Computed values

crystal	space group	case	method	remark	result	measured
Li$_2$PtH$_6$	Fm$\bar{3}$m, No. 225	uniaxial strain ∥ [110]: -1%	DFT-PBEsol	-	volume 7.9 Å³ per atom	-
In$_3$PAs$_2$	I$\bar{4}$m2, No. 119	-	DFT-r2SCAN	-	elastic Debye temperature 265.3 K	-
Pb$_3$Si$_4$C$_3$	R3m, No. 160	-	revTPSS	doubtful	density of states within about 0.2 eV of the Fermi level 0.253 states/eV per atom	-
VMoGe$_3$As	Cm, No. 8	-	MACE-MPA-0 (machine-learned potential)	-	formation energy -0.11 eV per atom	-
Cu$_3$Ag$_2$Sn	Amm2, No. 38	uniaxial strain ∥ [100]: +2.4%	PET-OMat-S (machine-learned potential)	-	volume 15.8 Å³ per atom	-
Hf3Pt2S7Se3	P3m1	-	PET-MAD-S 1.6+D3(BJ) (machine-learned potential)	-	lowest optical phonon at the zone centre (negative if imaginary) 14.15 cm⁻¹	-
BaTiS3	Pm-3m	-	TM	-	volume 22.0 Å³ per atom	BaTiS3 (P63/mmc): volume 22.92 Å³/atom (diffraction)
HfGeO$_4$	Cmmm, No. 65	-	DFT-HSE06	-	bulk modulus 244 GPa	HfGeO4 (I41/a): bulk modulus 242 GPa (high-pressure angle-dispersive powder X-ray diffraction)
Mn6S4SeTe	Cm	+1% uniaxial strain along [001]	DFT-r2SCAN	not the ground state	largest spin moment on one atom 4.529 μB	-
C$_8$H$_{18}$N$_2$Te$_4$	C2/m, No. 12	-	rVV10	-	calculated band gap 0.46 eV	-
CuSb	P2$_1$/m, No. 11	-	DFT-r2SCAN	-	shortest distance from Sb to its first shell of neighbours 2.731 Å; longest distance from Sb to its first shell of neighbours 2.904 Å	-
CaPd$_4$In$_2$Sn	R$\bar{3}$m, No. 166	-	HSE03	-	calculated band gap 0.00 eV	-
Au$_4$AgCuAl$_2$	R$\bar{3}$m, No. 166	-	MACE-MPA-0 (machine-learned potential)	-	elastic constant C44 14.54 GPa; Poisson's ratio (Hill average) 0.450; longitudinal speed of sound in a polycrystal 3.264 km/s; transverse speed of sound in a polycrystal 0.987 km/s; elastic Debye temperature 131.8 K	-
LiAg2InCl6	R3	-	DFT-PBEsol	-	formation energy -1.01 eV per atom	-
RbK2Ag3C6	C2/m	-	GW (G0W0 from HSE06)	-	calculated smallest direct gap 4.841 eV	-
CuGa$_2$PSe$_2$	I$\bar{4}$m2, No. 119	-	DFT-PBEsol	-	shear modulus (Hill average) 35.88 GPa; Young's modulus (Hill average) 92.88 GPa; elastic constant C11 131.2 GPa; elastic constant C12 34.13 GPa; elastic constant C13 59.78 GPa	-
YTiVIr$_2$	I$\bar{4}$m2, No. 119	using the YTiNbIr$_2$ cell parameters	LAK	-	calculated band gap 0.00 eV	-
CaZnSi	P6$_3$/mmc, No. 194	(0001) biaxial strain, ε$_∥$ = -2.25%, ε$_⊥$ = 0	DFT-r2SCAN	-	mean distance to the nearest neighbour 2.628 Å; shortest distance from Zn to its first shell of neighbours 2.369 Å; longest distance from Zn to its first shell of neighbours 2.369 Å	-
SrTlB2O6	R-3	-	DFT-PBEsol	-	volume 12.9 Å³ per atom	-
Ir$_2$PtNi	P4/mmm, No. 123	-	DFT-r2SCAN	-	calculated band gap 0.00 eV	-
Pd$_4$Ge	P4/nbm, No. 125	-	DFT-HSE06	-	volume 15.7 Å³ per atom	-
scheelite-type ZrSiO$_4$	-	-	r²SCAN0	-	calculated smallest direct gap 7.303 eV	-
rocksalt CdS	-	-	r²SCANh	-	calculated smallest direct gap 2.910 eV	CdS (greenockite, P63mc): band gap 2.4 eV
La$_2$FeIr$_4$Ge$_3$	P$\bar{4}$m2, No. 115	-	optB86b-vdW	not the ground state	magnetic moment 0.23 μB per atom	-
ordered YAuSi$_{0.25}$Ge$_{0.75}$	Cm, No. 8	-	DFT-HSE06	-	density of states within about 0.4 eV of the Fermi level 0.307 states/eV per atom	-
LiAu$_2$	Fd$\bar{3}$m, No. 227	using the LiPt$_2$ cell parameters	OFR2	-	density of states within about 0.2 eV of the Fermi level 0.236 states/eV per atom	-
Pb3CdSe4	P4/mmm	P4mm order	DFT-r2SCAN	-	volume 28.0 Å³ per atom	-
cubic PbHfO$_3$	-	-	GW (G0W0 from r²SCAN)	-	onset of strong absorption (10 per μm) 3.923 eV; reflectance at 589 nm 18.29 %; refractive index at 589 nm 2.494; extinction coefficient at 589 nm 0.000; refractive index at 193 nm 2.694; extinction coefficient at 193 nm 1.538	-
YAg$_2$Si$_2$	I4/mmm, No. 139	-	PET-OMAD-S (machine-learned potential)	-	formation energy -0.48 eV per atom	-
ordered Zr$_{0.5}$Ti$_{1.5}$BiP	P3m1, No. 156	-	PET-MAD-S 1.6 (machine-learned potential)	-	formation energy -0.94 eV per atom	-
ordered Cd$_{0.25}$Mg$_{0.5}$Zn$_{0.25}$S	P3m1, No. 156	-	DFT (LDA)	-	formation energy -1.14 eV per atom	-
Nb4WCr3N4	Amm2	-	HSE12	-	density of states within about 0.4 eV of the Fermi level 0.256 states/eV per atom	-